First-principles data

## GeSi2P4 (space group P21/m)
PET-OMat-S (machine-learned potential) results
ΔH_f: 0.13 eV/atom

## ordered In0.5Al0.5N (space group #156), ordering with P3m1 symmetry, 12% of pairs unlike
PBE+D3(BJ) results
remark: doubtful: it includes the strain energy of another functional's geometry
ΔH_f: -0.61 eV/atom

## tungsten monophosphide (space group #225)
DFT-PBEsol results
ΔH_f: 0.34 eV/atom

## TiMoCo6 (space group #123)
DFT-r2SCAN results
remark: doubtful: it includes the strain energy of another functional's geometry
ΔH_f: 0.01 eV/atom

## hexagonal tripotassium bismuthide (space group #194)
PET-OMAD-S (machine-learned potential) results
ΔH_f: -0.38 eV/atom
measured: formation enthalpy -226.4 kJ/mol

## HfWN2 (space group #187)
DFT-PBE results
ΔH_f: -0.84 eV/atom

## ordered Si0.375Ge0.625 (space group #8)
DFT-r2SCAN results
remark: doubtful: it includes the strain energy of another functional's geometry
ΔH_f: 0.03 eV/atom

## ordered PbS0.5Se0.5 (space group #166)
DFT-r2SCAN results
ΔH_f: -0.68 eV/atom

## CdB2I8 (space group #164)
PBE+D3(BJ) results
ΔH_f: -0.28 eV/atom

## WReO6 (space group #123)
revPBE results
ΔH_f: -1.85 eV/atom

## PbY2ZrO6 (space group #155)
DFT-PBE results
remark: doubtful: it includes the strain energy of another functional's geometry
ΔH_f: -2.82 eV/atom

## kesterite-type copper zinc tin sulphide
rSCAN results
remark: doubtful: it includes the strain energy of another functional's geometry
ΔH_f: -0.60 eV/atom
measured: formation enthalpy -467.6 kJ/mol